DFT results

formula & space group & experiment & method & ΔHf [eV/atom] \\
\hline
Hg4SeS3 & P-43m & - & r2SCAN+rVV10 & -0.20 \\
orthorhombic Si₂BP & Pca2₁ & - & DFT-r2SCAN & -0.05 \\
orthorhombic magnesium orthotitanate & Cmmm & Mg2TiO4 (alloy, Fd-3m): formation enthalpy = -2163 kJ/mol (298 K, quoted from thermochemical tables) & r2SCAN+U & -3.11 \\
andalusite (Al₂SiO₅) & - & formation enthalpy = -2591.9 kJ/mol (andalusite, 298 K, adjusted within uncertainties for consistency among polymorphs, calorimetry and phase equilibria) & DFT-r2SCAN & -3.21 \\